DFT results

HfSnO4 (hafnium tin oxide) in P-4m2 by DFT-LDA → theoretical E_g (direct) 1.984 eV
GeO2 in C2/c, -0.8% biaxial strain in the (001) plane by PET-OMat-S (machine-learned potential) → atomic volume 16.4 Å3/atom [measured: unstrained GeO2 (P42/mnm): volume 9.26 Å³/atom (diffraction)]
Pt3CoGeSi3 in Pm by DFT-LDA → formation energy from the elements -0.64 eV atom⁻¹
W3Nb2 intermetallic in Fmmm by GGA-PBE → theoretical density 14.56 g cm⁻³, nearest-neighbor distance averaged over all atoms 2.757 Å, lattice constant a 3.215 Å, cell parameter along the b axis 4.551 Å, c-axis length 22.99 Å, average distance from the Nb site to its 8 nearest neighbors 2.827 Å
LaNbO4 (lanthanum niobium oxide) in Cmmm by GGA-PBE → theoretical E_g (direct) 2.371 eV [measured: LaNbO4 (monoclinic fergusonite, C2/c): band gap 4.35 eV (powder, UV-vis diffuse reflectance)]
Sn2GeSiO8 in P2/m, +0.75% biaxial strain in the (001) plane by PET-MAD-S 1.6 (machine-learned potential) → ΔE vs. the undeformed cell 1.307 meV per atom, avg. in-plane stress (+ = tension) 2.716 GPa
MoIr intermetallic in R-3m by r²SCAN+rVV10 → formation energy from the elements -0.10 eV atom⁻¹
Ag6ZnAl intermetallic in P4/mmm by GGA-PBE → theoretical density 8.975 g cm⁻³, nearest-neighbor distance averaged over all atoms 2.888 Å, lattice constant a 4.085 Å, c-axis length 8.200 Å, average distance from the Al site to its 12 nearest neighbors 2.889 Å
4H-SiC in P63mc, -1.5% biaxial strain in the (0001) plane by GGA-PBEsol → atomic volume 10.1 Å3/atom [measured: unstrained SiC (R3m): volume 10.36 Å³/atom (diffraction)]
GaInSeTe in R3m by RPBE+D3 → theoretical E_g (direct) 0.392 eV
Ti3C2Ge in P63/mmc, at 3 GPa by r²SCAN → atomic volume 12.1 Å3/atom
ScGe2SbS5, ultrathin sheet, +0.5% biaxial strain in its plane by SCAN → harmonic average of the effective mass of holes over crystal directions 0.590 m_0